{"formula": "HoTi2B6", "sg": "P6/mmm", "xc": "PBE", "bulk modulus B [GPa]": 220}
{"formula": "TlFe(SeO4)2", "sg": "P-3m1", "xc": "r²SCAN", "E_form [eV per atom]": -0.90}
{"formula": "MnAg10O2", "sg": "R-3m", "xc": "r²SCAN", "crystallographic density Dx [g/cm3]": 9.48, "energy above the lowest-energy combination of other phases [meV/atom]": 25, "cohesive energy Ec [eV per atom]": 3.33, "electronic density of states at the Fermi level N(EF) [per eV per atom]": 0.30}
{"formula": "Mn2SbN3", "sg": "Cmc21", "xc": "r²SCAN", "net spin moment [μB/atom]": 0.00}
{"formula": "RbSbSe2", "sg": "R-3m", "xc": "r²SCAN", "E_form [eV per atom]": -0.76}
{"formula": "KCl7", "sg": "P21/m", "xc": "r²SCAN", "crystallographic density Dx [g/cm3]": 1.97, "cohesive energy Ec [eV per atom]": 1.87}
{"formula": "BaMgF4 (barium magnesium tetrafluoride)", "sg": "Cmc21", "observed": "density = 4.5 g/cm³", "xc": "r2SCAN+rVV10", "crystallographic density Dx [g/cm3]": 4.64, "energy above the lowest-energy combination of other phases [meV/atom]": 8, "cohesive energy Ec [eV per atom]": 5.33}
{"formula": "L21 Fe2VSi", "case": "no spin", "observed": "Fe2VSi (Fm-3m): volume = 11.15 Å³/atom (diffraction)", "xc": "r²SCAN", "average volume per atom [A^3/atom]": 10.8}
{"formula": "Li2O (lithia)", "sg": "P63mc", "observed": "Li2O (CaF2 type, Fm-3m): density = 2.013 g/cm³; Li2O (Fm-3m): cohesive energy = 279.7 kcal/mol (experimental atomization energy per formula unit)", "xc": "PBE", "crystallographic density Dx [g/cm3]": 1.92, "cohesive energy Ec [eV per atom]": 3.84}
{"formula": "Cs2PbO2", "sg": "P-1", "xc": "r2SCAN+rVV10", "net spin moment [μB/atom]": 0.00}
{"formula": "fluorite-type PtGa2", "sg": "Fm-3m", "xc": "PBE", "net spin moment [μB/atom]": 0.00}
{"formula": "KNiP3O9", "sg": "R3", "xc": "PBE", "net spin moment [μB/atom]": 0.14}
{"formula": "Ba5Au6P6", "sg": "P-31m", "xc": "r²SCAN", "crystallographic density Dx [g/cm3]": 7.49, "energy above the lowest-energy combination of other phases [meV/atom]": 54, "cohesive energy Ec [eV per atom]": 3.89, "electronic density of states at the Fermi level N(EF) [per eV per atom]": 0.17}
{"formula": "Gd4C2SeF2", "sg": "R-3m", "xc": "r²SCAN", "net spin moment [μB/atom]": 0.00}
{"formula": "GdRh2P2", "sg": "P4/nmm", "xc": "r²SCAN", "calculated band gap [eV]": 0.00}
{"formula": "Tl2Be3S4", "sg": "C222", "xc": "r2SCAN+rVV10", "average volume per atom [A^3/atom]": 18.9}